Computed values

1. SrCaAu2Ga2 (P-3m1): DFT-PBEsol volume 22.5 Å³/atom
2. Li₃TeF (Pm3̄m, cubic): DFT-HSE06 volume 14.6 Å³/atom
3. AlSb (Cmcm): DFT-HSE06 volume 22.8 Å³/atom; vs measured: AlSb (F-43m): volume 28.86 Å³/atom (diffraction)
4. ZrGeO4 (P4/nbm): rigid-ion Morse (force field) volume 10.4 Å³/atom; vs measured: ZrGeO4 (I41/a): volume 10.41 Å³/atom (diffraction)
5. Mg6S5Se (R3): MACE-MPA-0 (machine-learned potential) volume 23.9 Å³/atom
6. ZnCd₅Se₃S₃ (Pm, monoclinic): Stillinger-Weber (force field) volume 25.4 Å³/atom
7. ZnIn₂Se₃S (Cm, monoclinic): DFT-HSE06 volume 26.8 Å³/atom
8. ScRhCoSi₂ (I4̄m2, tetragonal): DFT-PBEsol volume 14.3 Å³/atom
9. TiCoNiAl₅ (I4mm, tetragonal): DFT-HSE06 volume 13.5 Å³/atom
10. HfZrTi₂As₂ (Cmcm, orthorhombic): PET-OMAD-S (machine-learned potential) volume 17.0 Å³/atom
11. Ta₃In (P4/mmm, tetragonal): SG4 volume 18.4 Å³/atom
12. Y₆GaAs₂ (P6̄2m, hexagonal): DFT-r2SCAN volume 25.7 Å³/atom
13. Ti₃RhCo₅Ir₃ (P2/m, monoclinic): HSE12s volume 12.4 Å³/atom
14. Lu₂Sc₂Cu₄O₄Se₃S (I4mm, tetragonal): DFT-r2SCAN volume 15.1 Å³/atom
15. BaSr (Fd3̄m, cubic): DFT-PBEsol volume 54.6 Å³/atom
16. CsKNaP (P3̄m1, trigonal): r2SCAN+D3(BJ) volume 33.6 Å³/atom